First-principles data

LDA gives Li$_{3}$Mg [I4/mmm, no. 139] a density of states within about 0.2 eV of the Fermi energy of 0.452 states/eV per atom and an average Fermi velocity of 8.340 10⁵ m/s.
GGA-PBEsol predicts that Li [Fm-3m] has a density of states within about 0.2 eV of the Fermi energy of 0.498 states/eV per atom, an average Fermi velocity of 7.922 10⁵ m/s, a polycrystalline shear modulus in the Voigt-Reuss-Hill approximation of 5.72 GPa, a Young's modulus (Voigt–Reuss–Hill average) of 15.09 GPa, an energy relative to the body-centred cubic (bcc) structure of -3.49 meV/atom and a polycrystalline Poisson's ratio ν (Hill average) of 0.320. Experimentally, Li (Im-3m) has a shear modulus of 4.22 GPa and a Young's modulus of 10.7 GPa (298 K, Hill average of elastic constants measured by nanoindentation). Experimentally, Li (bcc, Im-3m) has a Poisson's ratio of 0.36 (polycrystal, derived from measured elastic moduli).
SOGGA gives In2Al3NSb4 [R3m] (on the lattice of In2Ga3NSb4) a density of states within about 0.2 eV of the Fermi energy of 0.208 states/eV per atom.
TASK predicts that Zr$_{5}$Au$_{4}$Co [P4/mmm, no. 123] (on the lattice of Zr5Rh4Co) has a density of states within about 0.2 eV of the Fermi energy of 0.902 states/eV per atom.
vdW-DF3-opt2 gives diniobium nitride [I4$_{1}$/amd, no. 141] a density of states within about 0.2 eV of the Fermi energy of 0.509 states/eV per atom.
MS-PBEl predicts that D0a NbPt$_{3}$ (+0.5% biaxial strain in the (001) plane) has a density of states within about 0.2 eV of the Fermi energy of 0.604 states/eV per atom.
r²SCAN predicts that K2TiN2 [P-3m1] has a density of states within about 0.2 eV of the Fermi energy of 0.456 states/eV per atom, a second-order elastic constant C$_{11}$ of 145.1 GPa, a second-order elastic constant C$_{12}$ of 43.99 GPa, a second-order elastic constant C$_{13}$ of 2.83 GPa, a second-order elastic constant C$_{33}$ of 36.87 GPa and a second-order elastic constant C$_{44}$ of -0.11 GPa.
rev-vdW-DF2 gives VPt$_{2}$SSe$_{5}$ [Cm, no. 8] a density of states within about 0.2 eV of the Fermi energy of 0.330 states/eV per atom, a spin polarization near the Fermi level of 64.52 % and a highest spin moment of any atom of 1.139 Bohr magnetons.
vdW-DF-cx predicts that Lu$_{2}$IrCo [P4/mmm, no. 123] (at 2.5 GPa) (remark: doubtful: the k-mesh, or the interpolation on it, may be too coarse) has a density of states within about 0.2 eV of the Fermi energy of 0.427 states/eV per atom.
WC predicts that TiNbNi$_{2}$Zn$_{2}$ [P-3m1, no. 164] (+0.75% biaxial strain in the (0001) plane) has a density of states within about 0.2 eV of the Fermi energy of 0.486 states/eV per atom.
r²SCAN predicts that Ba$_{2}$TiTaO$_{6}$ [Fm-3m, no. 225] has a density of states within about 0.2 eV of the Fermi energy of 0.227 states/eV per atom.
LDA gives Na$_{2}$CuSbS$_{4}$ [Amm2, no. 38] (+3% biaxial strain in the (001) plane) (remark: doubtful) a density of states within about 0.2 eV of the Fermi energy of 0.747 states/eV per atom.
HISS gives niobium digermanide [I4/mmm, no. 139] (+0.75% biaxial strain in the (001) plane) a density of states within about 0.2 eV of the Fermi energy of 0.238 states/eV per atom, an average Fermi velocity of 9.025 10⁵ m/s, an energy relative to the unstrained structure of 2.112 meV/atom and an average of the two in-plane principal stresses (tension taken as positive) of 2.922 GPa.
mBEEF gives PbCrS2 [P4/nmm] a density of states within about 0.2 eV of the Fermi energy of 0.219 states/eV per atom, a spin polarization near the Fermi level of 6.10 % and a highest spin moment of any atom of 3.567 Bohr magnetons.
v2-sregTM predicts that CdMoN2 [P63mc] (-0.5% uniaxial strain along [0001]) has a density of states within about 0.2 eV of the Fermi energy of 0.145 states/eV per atom.
HSE predicts that Pb$_{4}$Ge$_{3}$Sn [Cmm2, no. 35] (+2% biaxial strain in the (100) plane) has a density of states within about 0.2 eV of the Fermi energy of 0.221 states/eV per atom.